Simulation summary

Formula & Space group & System & experiment & Functional & Remark & Result \\
\hline
silica (SiO$_2$) & P6$_3$22 & -1.2% biaxial strain parallel to (10$\bar{1}$0) & unstrained SiO2 (amorphous, fused quartz): density = 2200 kg/m³ (298 K); unstrained SiO2 (tridymite, hexagonal P6322): a = 5.05, c = 8.25 Å (high-temperature form, exists 350-465 C) & PBE & - & c 8.525 angstrom; volumetric mass density 2.097 g/cm^3; average nearest-neighbor distance 1.615 angstrom; longest Si–X distance (X = first-shell neighbor) 1.623 angstrom \\
TiTaW intermetallic & Imma & uniaxially strained by -3.6% along [001] & - & PBE & - & density of states N(E) averaged over approximately E$_F$ ± 0.2 eV 0.909 states/eV per atom \\
zinc-blende HfC & F-43m & - & - & PBE0 & - & calculated band gap 1.55 eV \\
L10 FeNi & - & +2% (001) biaxial strain, out-of-plane dimension fixed & - & EAM (force field) & - & E$_{strained}$ − E$_{unstrained}$ 15.98 meV per atom; mean in-plane normal stress in the tension-positive convention 11.48 GPa \\
MoN & P63/mmc & +5.4% shear strain between [1-100] and [0001] & - & PET-MAD-S 1.6 (machine-learned potential) & - & E$_{strained}$ − E$_{unstrained}$ 15.92 meV per atom; τ 9.692 GPa \\
Ni$_3$Fe intermetallic & R$\bar{3}$m & uniaxially strained by -1.2% along [0001] & - & EAM (force field) & - & E$_{strained}$ − E$_{unstrained}$ 1.451 meV per atom; stress along the uniaxial loading direction (positive for tension) -3.546 GPa \\
MoSn3S8 & R-3m & -2.4% biaxial strain in the (11-20) plane & - & MACE-MPA-0 (machine-learned potential) & - & cell volume per atom 22.5 Å³/atom \\
hcp nickel & P6$_3$/mmc & - & - & LDA & doubtful & mean Fermi velocity ⟨v$_F$⟩ 1.976 10⁵ m/s \\
CoAgCu2 & R-3m & - & - & EAM (force field) & - & cell volume per atom 13.4 Å³/atom \\
PbHgS$_2$ (lead mercury sulfide) & Amm2 & - & - & r²SCAN+rVV10 & doubtful: it includes the strain energy of another functional's geometry & enthalpy of formation -0.32 eV atom⁻¹ \\
h-boron nitride & P6$_3$/mmc & uniaxially strained by -2% along [11$\bar{2}$0] & BN (hexagonal (h-BN), P63/mmc): smallest direct gap = 6.45 eV (film, doped, 300 K, photocurrent excitation spectroscopy) & HSE06@PBE & - & calculated smallest valence-to-conduction band gap at the same k-point 4.920 eV \\
GeSiO4 & P321 & - & - & vdW-DF-cx & - & m$_e$* 0.90 m_0 \\
Bi$_3$Sb (bismuth antimonide) & Cm & uniaxially strained by +2.25% along [100] & - & PBE & - & longest Sb–X distance (X = first-shell neighbor) 3.036 angstrom \\
GaAl intermetallic & R$\bar{3}$m & - & - & PBE & - & length of lattice vector a 2.973 angstrom; volumetric mass density 4.559 g/cm^3; average nearest-neighbor distance 2.871 angstrom; smallest first-neighbour distance of gallium 2.871 angstrom; longest Ga–X distance (X = first-shell neighbor) 2.973 angstrom \\
Cs$_2$InCoF$_6$ (cesium indium cobalt fluoride) & Fm$\bar{3}$m & - & - & PET-OMat-S (machine-learned potential) & - & cell volume per atom 17.8 Å³/atom \\
FePt2Ni & Pmmm & - & - & revPBE & - & net magnetization 1.09 μB per atom \\
hcp Ag & P63/mmc & - & volume = 17.81 Å³/atom (diffraction) & PET-OMat-S (machine-learned potential) & - & cell volume per atom 17.9 Å³/atom \\
BaCaTi2O6 & P4/mmm & - & - & PBE & - & volumetric mass density 4.932 g/cm^3; average nearest-neighbor distance 2.140 angstrom; length of lattice vector a 5.609 angstrom; c 3.950 angstrom; mean Ca-site bond distance (CN = 12) 2.777 angstrom \\
Mg2V3O8 & P31c & - & - & PBE+U & - & net magnetization 0.23 μB per atom \\
Al$_2$GaAsSb$_2$ & P3m1 & -2.25% biaxial strain parallel to (0001) & - & r²SCAN & - & cell volume per atom 26.0 Å³/atom \\
AlN & P-6m2 & at 3 GPa & AlN (P63mc) at ambient pressure: volume = 10.43 Å³/atom (diffraction) & PET-MAD-S 1.6 (machine-learned potential) & - & cell volume per atom 8.5 Å³/atom \\
AuCu3-type Sn$_3$Th & - & - & - & r²SCAN & doubtful & density of states N(E) averaged over approximately E$_F$ ± 0.2 eV 0.743 states/eV per atom; mean Fermi velocity ⟨v$_F$⟩ 6.130 10⁵ m/s \\
bismuth chloride (BiCl$_3$) & - & ultrathin sheet, +2.4% equibiaxial in-plane strain & - & PBE & - & E$_{vac}$ − E$_{VBM}$ 7.39 eV \\
Sn$_2$Si$_4$C$_5$Ge & P3m1 & - & - & rev-vdW-DF2 & - & length of lattice vector a 3.173 angstrom; c 19.19 angstrom; volumetric mass density 4.787 g/cm^3; average nearest-neighbor distance 1.995 angstrom; smallest first-neighbour distance of tin 2.069 angstrom; longest Sn–X distance (X = first-shell neighbor) 2.286 angstrom \\